Simulation summary

r²SCAN predicts that CMoW [#160] has a ρ(300 K) of 13.5 μΩ·cm.

GGA-PBE gives hexagonal close-packed Lu (uniaxial [0001] strain of -2%) a cell volume per atom of 28.6 Å³ per atom. Experimentally, unstrained Lu (P63/mmc) has a volume of 29.69 Å³/atom (diffraction).

rev-vdW-DF2 gives LiCd2P2 [I4/mmm] an E_f of 0.00 eV/atom.

GGA-PBE predicts that rutile-type H2Mg has a computed E_g^dir of 4.596 eV.